formula, space group, system, theory, remark, result, experiment
wurtzite AlP, P63mc, -2.4% biaxial strain in the (11-20) plane, DFT (r2SCAN), -, lattice strain perpendicular to the (11-20) planes 1.747 %, -
GaIn2YO6, "R3, rhombohedral", uniaxial strain ε = -1% along [1-100], hybrid DFT (HSE06), -, calculated E_g 3.5 eV, -
Mg7HgS6Se2, "Cm, monoclinic", -, SevenNet-l3i5+D3(BJ) (machine-learned potential), -, formation energy from the elements -1.3 eV/atom, -
double perovskite MoCoBa2O6, -, -, DFT (PBE), -, N(E) within ~0.2 eV of E_F 0.466 states/eV per atom; spin polarization P close to the Fermi level -99.97 %; largest single-site spin moment (m_max) 2.587 μB, "ordered moment 2 μB (for Co, 4 K, neutron diffraction)"
Mo3WS8, "P-6m2, hexagonal", +1% equibiaxial strain in (0001), GFN1-xTB (tight binding), doubtful: it relaxed to a cell whose proportions differ from the given one's by over 8%, strain energy E_s 2.174 meV atom⁻¹; mean in-plane stress σ_∥ (positive = tensile) 1.949 GPa, -
GaIn3P2As2, "Cm, monoclinic", uniaxial strain ε = +0.5% along [010], DFT (r2SCAN), -, calculated lowest direct bandgap 0.649 eV, -
GaInSeTe, "R3m, rhombohedral", +1.5% equibiaxial strain in (0001), PBE+D3(BJ), -, lattice strain perpendicular to the (0001) planes -1.074 %, -
SrAg2Si2, I4/mmm, -, DFT (LDA), -, volume per atom 19 A^3/atom, volume 20.11 Å³/atom (diffraction)
PtHf3, "P63/mmc, hexagonal", -, DFT (PBEsol), -, mass per unit volume 15.75 g/cm^3; avg. NN distance r_NN 2.900 Å; lattice parameter a 5.931 Å; unit-cell edge length c 5.056 Å; Hf-site bond length averaged over the 12 nearest neighbours 3.014 Å, -
SnBaSTe, "Pmm2, orthorhombic", -, WC, -, volume per atom 33 A^3/atom, -
Sn, "P63/mmc, hexagonal", -, DFT (r2SCAN), -, bulk modulus B 43 GPa, "Sn (β (body-centered tetragonal), I41/amd): bulk modulus 57 GPa"
MoTaS3Se, "P3m1, trigonal", -0.5% equibiaxial strain in (0001), r2SCAN+D3(BJ), -, lattice parameter a 3.265 Å; unit-cell edge length c 12.43 Å; mass per unit volume 6.543 g/cm^3; avg. NN distance r_NN 2.451 Å; minimum first-shell distance around S 2.411 Å; distance from sulfur to the furthest atom in its first coordination sphere 2.455 Å, -
HgTe, "F-43m, cubic", -, DFT (r2SCAN), -, E − E_WZ -8.09 meV atom⁻¹, -
Al3Ga2InP6, "P31m, trigonal", -, DFT (PBE), -, bulk modulus B 77 GPa, -
Cu2O, Pn-3m, -, GW (G0W0 from PBE), -, calculated E_g 1.3 eV, band gap 2.1 eV (direct)
ZrPtS2Se2, -, "sheet, +1.6% biaxial strain in its plane", DFT (r2SCAN), -, calculated E_g 0.9 eV, -